{"formula": "CuZn2GaS4", "sg": "P2221", "case": "no spin", "xc": "r²SCAN+rVV10", "volume [Å³ per atom]": 19, "measured": "CuZn2GaS4 (I-42m): volume = 19.03 Å³/atom (299 K, diffraction)"}
{"formula": "Co-Rh compound CoRh2", "sg": "R-3m", "xc": "DFT-r2SCAN", "volume [Å³ per atom]": 13}
{"formula": "TiAs (titanium arsenide)", "sg": "Fm-3m", "xc": "r²SCAN+rVV10", "volume [Å³ per atom]": 17}
{"formula": "CSb7", "sg": "P-3m1", "xc": "r²SCAN+rVV10", "volume [Å³ per atom]": 28}
{"formula": "Ru2O5 (ruthenium oxide)", "sg": "Pbcm", "xc": "DFT-r2SCAN", "volume [Å³ per atom]": 11}
{"formula": "LaZnPO", "sg": "P4/nmm", "xc": "DFT-r2SCAN", "volume [Å³ per atom]": 18}
{"formula": "InV2O4", "sg": "I41/amd", "xc": "r²SCAN+U", "volume [Å³ per atom]": 12}
{"formula": "Th-Pt-Cd compound Th5Pt4Cd", "sg": "Pbam", "xc": "DFT-r2SCAN", "volume [Å³ per atom]": 25}
{"formula": "LiCuMg6O8 (lithium copper magnesium oxide)", "sg": "Fm-3m", "xc": "r²SCAN+U", "volume [Å³ per atom]": 9}
{"formula": "CuP", "sg": "P21/c", "case": "no spin", "xc": "r²SCAN+rVV10", "volume [Å³ per atom]": 14}
{"formula": "CrIr2Ag", "sg": "P63/mmc", "xc": "DFT-r2SCAN", "volume [Å³ per atom]": 14}
{"formula": "CuBSeS", "sg": "I212121", "xc": "DFT-r2SCAN", "volume [Å³ per atom]": 15}
{"formula": "Lu3MgZrN5 (lutetium magnesium zirconium nitride)", "sg": "Cm", "xc": "DFT-r2SCAN", "volume [Å³ per atom]": 13}
{"formula": "Au2WSiTe5", "sg": "P-1", "xc": "r²SCAN+rVV10", "volume [Å³ per atom]": 27}
{"formula": "CoInIrS4 (cobalt indium iridium sulfide)", "sg": "P2/c", "xc": "r²SCAN+rVV10", "volume [Å³ per atom]": 20}
{"formula": "AlWO5 (aluminum tungsten oxide)", "sg": "P-3", "xc": "r²SCAN+rVV10", "volume [Å³ per atom]": 11}
{"formula": "Sr-Cu-In compound SrCuIn5", "sg": "Cm", "xc": "DFT-r2SCAN", "volume [Å³ per atom]": 26}
{"formula": "Mg2MoSe3", "sg": "P-1", "xc": "r²SCAN+rVV10", "volume [Å³ per atom]": 21}
{"formula": "Sn2NbTe6 (tin niobium telluride)", "sg": "P2/m", "xc": "r²SCAN+rVV10", "volume [Å³ per atom]": 32}
{"formula": "InSbO3", "sg": "P21/c", "xc": "r²SCAN+rVV10", "volume [Å³ per atom]": 16}
{"formula": "Mn2Ti3N5 (manganese titanium nitride)", "sg": "C2/m", "xc": "DFT-r2SCAN", "volume [Å³ per atom]": 10}
{"formula": "Ac2MoO6", "sg": "I41/acd", "xc": "DFT-r2SCAN", "volume [Å³ per atom]": 16}
{"formula": "CuV6O15 (copper vanadium oxide)", "sg": "Fmm2", "xc": "DFT-r2SCAN", "volume [Å³ per atom]": 13}
{"formula": "Ca2GaSnN3 (calcium gallium tin nitride)", "sg": "Cm", "xc": "DFT-r2SCAN", "volume [Å³ per atom]": 16}